## scheelite-type BaMoO<sub>4</sub>
vdW-DF2 results
bulk modulus: 58 GPa
observed: bulk modulus 56 GPa (scheelite, high-pressure synchrotron powder X-ray diffraction)

## LaPdBi (space group F-43m)
LAK results
bulk modulus: 63 GPa

## lillianite Pb<sub>3</sub>Bi<sub>2</sub>S<sub>6</sub>
vdW-DF-cx results
bulk modulus: 56 GPa

## PbBrF (space group P4/nmm)
AM05 results
bulk modulus: 23 GPa

## 1T-TiSe<sub>2</sub>
r²SCAN+D4, Reuss's bound, as under hydrostatic pressure results
bulk modulus: 27 GPa

## calcite-type CoCO<sub>3</sub>
r²SCAN+U, Reuss's bound, as under hydrostatic pressure results
bulk modulus: 128 GPa
observed: bulk modulus 125 GPa

## hcp Zn
SCAN, Reuss's bound, as under hydrostatic pressure results
bulk modulus: 61 GPa
observed: bulk modulus 70 GPa (treated as isotropic)

## Co3Al2Si3O12 (space group Ia-3d)
B3LYP results
bulk modulus: 162 GPa

## Cd2SiO4 (space group Fddd)
r²SCAN0, Reuss's bound, as under hydrostatic pressure results
bulk modulus: 130 GPa
observed: bulk modulus 119.2 GPa (single crystal, 298 K, single-crystal X-ray diffraction in a diamond-anvil cell to 9.51 GPa)

## chrysoberyl (BeAl<sub>2</sub>O<sub>4</sub>)
PET-OMAD, Reuss's bound at 300 K, on a structure that the potential relaxed and DFT didn't results
bulk modulus: 208 GPa
observed: bulk modulus 242 GPa (olivine, single crystal, 300 K, isothermal, K' fixed at 4, natural sample, high-pressure X-ray diffraction)

## galenobismutite (PbBi<sub>2</sub>S<sub>4</sub>)
r²SCAN, Reuss's bound, as under hydrostatic pressure results
bulk modulus: 30 GPa
observed: bulk modulus 51 GPa (galenobismutite, single crystal, third-order Birch-Murnaghan fit to 20.9 GPa, X-ray diffraction under pressure)